Computed values

At the B3LYP level, defect chalcopyrite CdGa2S4 in I-4 shows a calculated energy gap of 3.27 eV. As measured, it has a band gap of 3.44 eV.

At the LDA level, thiospinel CuV2S4 shows a cell volume per atom of 15.4 Å^3/atom.

According to r2SCANh, K2FeGe3Se8 in P21 has a spin magnetic moment of Fe of 3.44 μB.

According to r²SCAN, Bi2Hg3S2Cl8 in C2/m has a formation energy of -0.88 eV atom⁻¹.

According to MS2, Ba4Ge3S9Cl2 in P63 has a formation energy of -1.54 eV atom⁻¹.

According to RPA, FeB-type TiB (with r2SCAN cell and atomic positions) has an E_coh of 5.93 eV atom⁻¹. In the lab, it shows a cohesive energy of 279 kcal/mol (298 K).

At the r2SCAN0 level, scheelite-type BaWO4 shows a calculated minimum vertical gap between the valence and conduction bands of 7.63 eV.

According to vdW-DF-cx, Zr3Al in Pm-3m has a magnetic moment of 0.00 μ_B/atom.

According to HSE06+D3, BaTe4O9 in C2/c has a calculated energy gap of 4.27 eV.

According to PBE0, C14 YOs2 in P63/mmc has a unit-cell edge length a of 5.225 Å and a lattice parameter c of 8.986 Å. In the lab, YOs2 (P63/mmc) shows a = 5.307, c = 8.786 Å (MgZn2 type (C14)).

At the r2SCAN0, Reuss's bound, as under hydrostatic pressure level, szomolnokite (FeSO4·H2O) shows a bulk elastic modulus of 48 GPa. In the lab, it shows a bulk modulus of 45.2 GPa (high-pressure XRD).

According to r2SCAN+D3, Tl3PS4 in Pnma has a calculated minimum vertical gap between the valence and conduction bands of 2.27 eV. Experimentally, it has a band gap of 2.2 eV (from P K emission and absorption edges, error 0.3 eV, X-ray emission and absorption).

According to RPBE, tetragonal LaC2 in I4/mmm has a formation energy of -0.17 eV atom⁻¹. In experiments on it, the formation enthalpy is -17 kcal/mol (298 K).

According to optB88-vdW, ureyite (NaCrSi2O6) has a formation energy of -2.68 eV atom⁻¹.

At the HISS level, Ba5In4Te4S7 in Imm2 (after r2SCAN+rVV10 structural relaxation) shows a calculated energy gap of 2.39 eV. Experimentally, it has a band gap of 2.13 eV (optical absorption edge).

At the HSE06 level, Cd4As2Br3 in Pa-3 (on the r2SCAN+rVV10 structure) shows a calculated energy gap of 1.89 eV.

According to r2SCAN+rVV10, Li2PbGeS4 in I-42m has a cell volume per atom of 20.6 Å^3/atom.

According to optB88-vdW, D022 TaAl3 in I4/mmm has a cell volume per atom of 15.9 Å^3/atom. Measurements on it find a volume of 15.75 Å³/atom (293 K, diffraction).

At the r2SCAN0 level, Cs4Ge(P2Se6)2 in Pca21 shows a calculated energy gap of 3.33 eV. As measured, Cs4Ge(P2Se6)2 (orthorhombic) has a band gap of 2.0 eV.

According to PBE0, C15 LaRh2 has a magnetic moment of 0.00 μ_B/atom.

At the AM05 level, NaSb in P21/c shows a cell volume per atom of 29.7 Å^3/atom. Experiment gives NaSb (P21/c) a volume of 29.80 Å³/atom (diffraction).

At the LDA level, pyrochlore La2Zr2O7 shows a C33 of 293 GPa, a C44 of 97.5 GPa and a C66 of 97.5 GPa.

According to revPBE, magnesite (MgCO3) has a unit-cell edge length a of 4.724 Å and a lattice parameter c of 15.495 Å. Experimentally, it has a = 4.635, c = 15.034 Å (calcite type, 300 K, hexagonal setting, energy-dispersive powder XRD).

According to r2SCANh, pyrite-type NiS2 in Pa-3 has a calculated energy gap of 1.91 eV. In the lab, it shows a band gap of 0.5 eV (cubic pyrite, optical spectroscopy).